DFT results

PS3F (Pc) by HSE06+D3 -> average electron effective mass 1.71 m0
C2Cl4N3P (Cmcm), +0.75% biaxial strain in the (010) plane by rVV10 -> strain energy 0.160 meV/atom, half-trace of the in-plane stress tensor (compression negative) 0.174 GPa
PdS6Br2 (P-1), -0.5% uniaxial strain along [001] by rev-vdW-DF2 -> theoretical minimum vertical band gap 0.946 eV
Ba2FeTaO6 (Fm-3m), spins 120° spiral by LDA+U -> maximum local spin moment 4.336 Bohr magnetons, total energy with respect to the ferromagnetically initialised state -10.96 meV per Fe atom
C16H14IN3S2 (P1), at 3 GPa by HSE06+D3(BJ) -> average electron effective mass 2.62 m0
BaPdSiGe2 (I4mm), +2.25% biaxial strain in the (001) plane by r²SCAN -> volume per atom 22 Å^3/atom
magnesium titanate perovskite (Pnma) by HSE06 -> theoretical band gap 4.0 eV [measured: MgTiO3 (geikielite, R-3): band gap = 3.7 eV]
NaAu3ZrTe4 (P-42m) by DD-r²SCANH -> theoretical band gap 1.3 eV
chlorine (Cmce) by HSE06+D3 -> theoretical minimum vertical band gap 4.405 eV
Sc2Ag2Cu2InSn (P-4m2) by LDA -> E_form -0.4 eV atom⁻¹
zeta-niobium pentoxide by GLLB-SC -> directionally averaged hole effective mass (harmonic mean) 3.934 m0
SrCaTi4O8 (Amm2) by r²SCAN -> mass density 4.816 g cm⁻³, mean NN distance 2.057 Å, a-axis lattice constant 10.12 Å, b 3.128 Å, lattice constant c 9.743 Å, ⟨d_NN⟩ (Sr site, 6-fold coordination) 2.474 Å
TaAg3Al2 (P63/mmc) by HSE06 -> theoretical band gap 0.0 eV
ordered SnS0.2Se0.6Te0.2 (I4mm), +1% uniaxial strain along [001] by HSE06 -> a-axis lattice constant 4.274 Å, lattice constant c 31.00 Å, mass density 5.809 g cm⁻³, mean NN distance 2.826 Å, shortest Te–neighbor distance in the first coordination shell 3.054 Å, distance from Te to its farthest first-shell neighbor 3.392 Å
C2N4O4S3 (C2/c) by r²SCAN+rVV10 -> volume per atom 15 Å^3/atom [measured: volume = 15.61 Å³/atom (293 K, diffraction)]
NaCu2VS4 (P-42m), +1.2% uniaxial strain along [110] by HSE06 -> theoretical minimum vertical band gap 2.192 eV, strain energy 0.357 meV/atom, stress along the uniaxial loading direction (positive for tension) 0.487 GPa